| formula | space group | system | observed | theory | calculated energy gap [eV] |
|---|---|---|---|---|---|
| monoclinic MgZn3S4 | Cm | (010) face, 7.7 Å thick layer | Zn0.75Mg0.25S (alloy, P63mc): band gap 3.95 eV (film, 300 K, optical transmission) | SG4 | 2.8 |
| Ag4Al3 | - | (100) film, ~11 Å slab cut parallel to {211} of the cubic parent structure, with Hg occupying the outermost Ag sites | - | N12 | 0.0 |
| Sc2Te3 | P21/m | - | - | WC | 0.2 |
| CuAlBr4 | C2 | - | CuAlBr4 (P-42c): optical gap 4.39 eV (powder, diffuse reflectance onset) | HSE | 4.2 |